According to PBEsol, RbAg₃BrICl₂ (P4/mmm, tetragonal) has a mean atomic volume of 27 Å³/atom.
At the PET-MAD-S 1.6 (machine-learned potential) level, CuIn4 (I4/mmm) (remark: doubtful: it relaxed to a cell whose proportions differ from the given one's by over 8%) shows a mean atomic volume of 22 Å³/atom.
According to MACE-MPA-0 (machine-learned potential), RhCo₄Ag (P-6, hexagonal) has a mean atomic volume of 13 Å³/atom.
At the PBE+U level, K2AgMnF6 (Fm-3m) shows a mean atomic volume of 16 Å³/atom.
According to LDA, B₄NPAs₂ (Pmm2, orthorhombic) (external pressure of 4.5 GPa) has a mean atomic volume of 13 Å³/atom.
At the PBEsol level, Hf₃InN₄ (Pm-3m, cubic) shows a mean atomic volume of 12 Å³/atom.
According to PBE, YZnIn (Imma) has a mean atomic volume of 23 Å³/atom.
At the PET-MAD-S 1.6 (machine-learned potential) level, CoCu₃Al₈ (C2, monoclinic) (biaxial ε_∥ = +0.5%, (001) plane) shows a mean atomic volume of 14 Å³/atom.
According to GFN1-xTB (tight binding), SiSn (R3m, rhombohedral) has a mean atomic volume of 27 Å³/atom.
According to PBEsol, Mg₃Hf₂O₇ (Cmc2₁, orthorhombic) (biaxial ε_∥ = +3%, (001) plane) has a mean atomic volume of 12 Å³/atom.
At the PBEsol level, L12 Ni₃Fe (Pm-3m, cubic) (external pressure of 2.5 GPa) shows a mean atomic volume of 10 Å³/atom. Experiment gives Ni3Fe (Pm-3m) at ambient pressure a volume of 11.14 Å³/atom (diffraction).
According to SevenNet-0 (machine-learned potential), Mg₄Zn₃O₇ (R-3m, rhombohedral) (uniaxially strained by +1.5% along [1-100]) has a mean atomic volume of 10 Å³/atom.
At the optB86b-vdW level, WReS2Te2 (P3m1) shows a mean atomic volume of 21 Å³/atom.
According to PBE+D3(BJ), SbCl3 (R-3) has a mean atomic volume of 32 Å³/atom.
According to PBE, KSrHfBiO₆ (F-43m, cubic) has a mean atomic volume of 15 Å³/atom.
At the PBEsol level, Y₂BiP₃ (P-6m2, hexagonal) shows a mean atomic volume of 23 Å³/atom.
According to PET-OMat-S (machine-learned potential), K₄ZnSb₂ (C222₁, orthorhombic) has a mean atomic volume of 40 Å³/atom.
According to MACE-MPA-0 (machine-learned potential), PdIn (P3m1) has a mean atomic volume of 20 Å³/atom.
At the PBE+D4 level, In₂AlSb₃ (P3m1, trigonal) shows a mean atomic volume of 33 Å³/atom.
At the PBEsol level, hexagonal K₃Bi (P6₃/mmc, hexagonal) shows a mean atomic volume of 42 Å³/atom. In experiments on it, the volume is 45.17 Å³/atom (diffraction).
At the GFN1-xTB (tight binding) level, GeBi₂Te₄ (R-3m, rhombohedral) (external pressure of 4.5 GPa) shows a mean atomic volume of 27 Å³/atom. When GeBi2Te4 (R-3m) at ambient pressure is measured, the volume is 29.61 Å³/atom (diffraction).
According to PBEsol, corundum-type In₂O₃ (R-3c, rhombohedral) has a mean atomic volume of 13 Å³/atom. When In2O3 (R-3c) is measured, the volume is 12.61 Å³/atom (diffraction).
According to GFN1-xTB (tight binding), GaAlP₂ (P-4m2, tetragonal) (biaxial ε_∥ = +1%, (001) plane) has a mean atomic volume of 22 Å³/atom.
According to SevenNet-l3i5 (machine-learned potential), K2Zn6O7 (P42/mnm) (-0.75% biaxial strain in the (100) plane) has a mean atomic volume of 14 Å³/atom. Experiment gives unstrained K2Zn6O7 (P42nm) a volume of 13.20 Å³/atom (diffraction).